Simulation summary

Crystal	Symmetry	Case	Functional	Remark	Result	expt.
Ag3Cu3Sn2	P-6m2, #187	uniaxially strained by +1.2% along [1-100]	MACE-MPA-0 (machine-learned potential)	-	E_strain 0.361 meV/atom; axial stress under uniaxial loading (tensile positive) 0.552 GPa	-
CdI2-type SnSe2	-	-	LDA	-	cell volume per atom 24.5 Å3/atom	volume 25.74 Å³/atom (diffraction)
NaCl	-	-	MS2	-	cell volume per atom 21.8 Å3/atom	volume 22.42 Å³/atom (295 K, diffraction)
RuCo2PdSi8	Pmmm, #47	at 12 gigapascals	PBEsol	-	cell volume per atom 13.0 Å3/atom	-
ordered In0.625Ga0.375Te	C2, #5	+1.6% (100) biaxial strain	PBEsol	-	E_strain 2.255 meV/atom; average in-plane stress (tensile positive) 0.872 GPa	-
Cs2FeF4	I4/mmm, #139	-	PBE+U	-	unit cell dimension a 4.417 Å; unit-cell parameter c 14.64 Å	-
KFeGe3O8	P-1, #2	-	PBE+U	-	cell volume per atom 16.8 Å3/atom	-
VNbCP	P-6m2	-	PBE	doubtful: it includes the strain energy of another functional's geometry	formation energy from the elements -0.76 eV per atom	-
half-Heusler TaFeSb	F-43m	-	PBE	without LO-TO splitting	maximum zone-center phonon frequency (no LO-TO splitting) 267 cm⁻¹	-
Pb2ZrSnO6	P4mm	-	PBEsol	-	electron effective mass m* 0.34 mₑ	-
La2Ti3AuSi4	P-4m2, #115	-	PBE	-	calculated bandgap 0.00 eV	-
ordered AuIn0.5Ga0.5O2	C2/m, #12	uniaxially strained by -3% along [001]	PET-MAD-S 1.6 (machine-learned potential)	-	cell volume per atom 13.2 Å3/atom	-